DFT results

Ag, at 9 GPa | PET-MAD-S 1.6 (machine-learned potential) | cell volume per atom 16.1 Å³ per atom; vs measured: Ag (Fm-3m) at ambient pressure: volume 17.05 Å³/atom (293 K, diffraction)
NaFeO2 (C2/m) | PET-OMat-S (machine-learned potential) | cell volume per atom 11.0 Å³ per atom; vs measured: NaFeO2 (Pna21): volume 13.60 Å³/atom (diffraction)
ordered InP$_{0.5}$As$_{0.5}$ (P$\bar{4}$m2, tetragonal) | DFT-PBE | cell volume per atom 28.0 Å³ per atom
ordered In$_{0.5}$Ga$_{0.5}$AlSe$_3$ (R3, rhombohedral) | DFT-PBEsol | cell volume per atom 21.7 Å³ per atom
Ni$_4$PtCo$_2$Fe (P$\bar{4}$m2, tetragonal) | RPBE | cell volume per atom 12.0 Å³ per atom
SnWO5 (I4mm), at 20 GPa | r2SCAN+SOC | cell volume per atom 15.0 Å³ per atom
Hg$_3$S$_2$Se (R3, rhombohedral) | Stillinger-Weber (force field) | cell volume per atom 26.1 Å³ per atom
VMo$_2$WS$_8$ (Pmm2, orthorhombic) | r2SCAN+rVV10 | cell volume per atom 17.8 Å³ per atom
CsNa3V2F12 (P-4m2) | PBE+U | cell volume per atom 16.0 Å³ per atom
Fe7Co5Ni2 (P2/m), -2% uniaxial strain along [001] | EAM (force field) | cell volume per atom 11.4 Å³ per atom
GeBiSb$_3$Te$_7$ (P3m1, trigonal) | DFT (LDA) | cell volume per atom 29.9 Å³ per atom
ordered W$_{0.5}$Mo$_{0.5}$S$_{1.5}$Se$_{0.5}$ (P3m1, trigonal) | PBE+D3(BJ) | cell volume per atom 17.9 Å³ per atom